First-principles data

Cu2SiTe3 (Cc) by r2SCAN, of the electrons alone, at long wavelengths → birefringence 0.378, refractive index 3.798
Nb2O9Sn3Zn (Cm), gap: HSE06, wavelength: 589, thickness: 500 by r2SCAN with independent particles and HSE06's gap, at 589 nm → refractive index at 589 nm, if that lies below the direct gap 2.428, birefringence at 589 nm, if that lies below the direct gap 0.069
FeIn3 (P4_2/mnm), NM calculation by r²SCAN → theoretical band gap 0.38 eV
Cd2S4Si (I-4) by HSE06 → formation energy -0.74 eV per atom
Ga4HgSb4Te (R3m) by Boltzmann equation in r2SCAN → share of the lattice thermal conductivity that is tunnelling between modes at 300 K by the Boltzmann equation in r2SCAN 2.66 %, ratio of the best direction's lattice thermal conductivity to the worst's at 300 K by the Boltzmann equation in r2SCAN 3.94, lattice thermal conductivity in its worst direction at 300 K by the Boltzmann equation in r2SCAN 1.22 W/(m K), mean width of the phonons, as a share of their frequency, at 300 K by the Boltzmann equation in r2SCAN 2.20 %, mean lattice thermal conductivity at 300 K by the Boltzmann equation in r2SCAN 3.60 W/(m K), mean lattice thermal conductivity in r2SCAN at 300 K in grains of 20 nm 1.59 W/(m K)
Ba4O9Ta2 (P6_3/m) by r2SCANh → electronic permittivity 3.50, lowest optical vibration at Γ 38 cm⁻¹, highest vibration at Γ, with the longitudinal shift 816 cm⁻¹
SrZn2N2 (P-3m1) by r²SCAN → theoretical least direct gap 0.94 eV; vs measured: band gap = 1.6 eV (powder)
B8Nb3Ti (P6/mmm) by r²SCAN → formation energy -0.85 eV per atom
ilmenite-type ZnGeO3 (R-3) by an optimally tuned hybrid with spin-orbit coupling → theoretical band gap 5.26 eV
Sc3IrAl3Si2 (P-62m) by GGA-PBEsol → formation energy -0.89 eV per atom
Cu6NbTaTe8 (P-4m2) by HSE06 with independent particles, at long wavelengths → long-wave birefringence by independent particles on HSE06's bands 0.000, long-wave refractive index by independent particles on HSE06's bands 2.98
Ge4SiS6 (Cc) by r2SCAN+rVV10 → bulk modulus 19 GPa
AgHg2AlSe4 (I-42m) by an optimally tuned hybrid (PBE-based, with a spin-orbit correction) → theoretical excess of the least direct gap over the band gap, by the optimally tuned hybrid 0.00 eV
(100) tetragonal double perovskite O6Sr2WZn surface by r²SCAN → ionization energy 6.04 eV
As2BeK4 (R-3m) by GLLB-SC → theoretical excess of the least direct gap over the band gap in GLLB-SC 0.02 eV
sarcopside-type Ni3O8P2 (P2_1/c) by Boltzmann equation in r2SCAN+U → share of the lattice thermal conductivity that is tunnelling between modes at 300 K by the Boltzmann equation in r2SCAN+U 3.91 %, mean width of the phonons, as a share of their frequency, at 300 K by the Boltzmann equation in r2SCAN+U 1.46 %
Al2NY6 (Fm-3m) by anisotropic Eliashberg theory in PBEsol → superconducting temperature by anisotropic Eliashberg theory 0.6 K
Ga2Ge2O7 (C2/c) by HSE06, of the electrons alone, at long wavelengths → birefringence 0.043, refractive index 1.768
Hf5Sn4 (P6_3/mcm) by r²SCAN → width of the hyperbolic range of photon energy 0.00 eV, chroma C* 5, lightness L* 76, redness a* 1, yellowness b* 4, least plasma energy over polarisations 2.54 eV
Cr3NaO8 (C2/m) by r2SCAN+U → magnetic moment 0.00 μB per atom
(210) HfW4Zr surface (F-43m) by r²SCAN → surface energy 3.34 J/m²
(001) Mg2PPd6 surface (Immm) by r²SCAN → surface energy 1.36 J/m²
SSb2Sn2Te4 (P-3m1) by HSE06 → theoretical band gap 0.34 eV
InNY3 (Pm-3m) by r²SCAN → least plasma energy over polarisations 3.14 eV, ratio of the second-greatest to the greatest of the three principal plasma energies 1, share of sunlight that a flat surface absorbs 52 %, transmittance of daylight through a film 10 nm thick 24 %, plasmonic quality −ε1/ε2 at 633 nm 0.00, reflectance at 633 nm 55 %
AgGaHg2Te4 (I-42m) by r²SCAN → density 6.84 g/cm³, energy above competing phases 3 meV/atom, cohesive energy 2.23 eV/atom
Ba2PrPt (P4/nmm) by r2SCAN+rVV10 → density 5.70 g/cm³, energy above competing phases 44 meV/atom
Br9K2Nb3 (C2/m) by HSE06 → magnetic moment 0.00 μB per atom
MgB2C2 (Pnnm) by TASK → theoretical band gap 1.80 eV
(110) η-OZn3Zr3 surface by r²SCAN → surface energy 1.68 J/m²
MgO2Zn (P3m1), temperature: 300 by GGA-PBEsol → lattice thermal conductivity in its best direction at 300 K by the Boltzmann equation in PBEsol 46.68 W/(m K), mean lattice thermal conductivity with one isotope of each element at 300 K by the Boltzmann equation in PBEsol 45.47 W/(m K), share of the heat-carrying phonons' scattering that is by four-phonon collisions at 300 K by the Boltzmann equation in PBEsol 8.0 %, free path beyond which half of the heat is carried at 300 K by the Boltzmann equation in PBEsol 73.6 nm, lattice thermal conductivity along a at 300 K by the Boltzmann equation in PBEsol 46.68 W/(m K), lattice thermal conductivity along b at 300 K by the Boltzmann equation in PBEsol 46.68 W/(m K)
Al7Ca3Pt4 (C2/m) by r2SCAN, from the optical spectrum → plasma energy of the free electrons 3.87 eV
(110) Ga2SnTe surface (I-42d) by r2SCAN+rVV10 → ionization energy 4.64 eV